Calculated properties

In4AlP5 (R3m) was studied in r2SCAN+SOC, where its formation energy equals -0.43 eV atom⁻¹.
B2NP (Pmn21, #31) (uniaxial [010] strain of -0.75%) was studied in PBEsol+D3, where its elastic strain energy equals 0.859 meV per atom and its longitudinal stress in uniaxial tension (+) or compression (−) equals -4.309 GPa.
ScNiF6 (R-3, #148) (pressurized to 1.5 GPa) was studied in r²SCAN, where its largest on-site spin moment equals 2.254 μB.
Within r²SCAN, CaZn2AlSi (I-4m2, #119) is found to have an intrinsic resistivity at 300 K of 11.1 μΩ cm.
Within HSE06, AuNO3 (R-3c, #167) is found to have a calculated band gap of 1.63 eV.
Within r²SCAN, La3Hg2 (I4/mmm) is found to have a density of 8.853 g/cm^3, a mean nearest-neighbor separation of 3.319 angstrom, a cell length a of 3.921 angstrom, a c-axis lattice parameter of 19.95 angstrom and a Hg-site bond length averaged over the 8 nearest neighbours of 3.363 angstrom.
TiSiC2 (P63mc, #186) was studied in MACE-MPA-0 (machine-learned potential), where its stiffness matrix element C44 equals 63.22 GPa, its Poisson's ratio (Hill) equals 0.317, its longitudinal sound speed in the polycrystalline material equals 7.646 km s⁻¹, its isotropic aggregate VS equals 3.962 km s⁻¹ and its ΘD (elastic) equals 583.9 K.
CsRbCdZn2O4 (Cm, #8) was studied in r²SCAN, where its conduction-band effective mass equals 0.34 m_0.
Within HISS, Mg5S4Te (I-4m2, #119) ((001) biaxial strain, ε = -2%) is found to have a calculated band gap of 2.70 eV.
Ba3SSe2 (P-3m1, #164) was studied in HSE06, where its conduction-band effective mass equals 0.42 m_0.
ilmenite NiTiO3 (R-3) (-1.5% uniaxial strain along [0001], other dimensions held) was studied in PBEsol+DMFT (remark: not the ground state), where its largest long-lived d-shell local moment in the paramagnetic state equals 1.849 μB and its maximum equal-time d-shell moment equals 1.894 μB.
Experimentally, TaGe2 (P6222) has a volume of 15.79 Å³/atom (diffraction). Within LDA, CrSi2-type tantalum digermanide is found to have a cell volume per atom of 15.5 Å3/atom.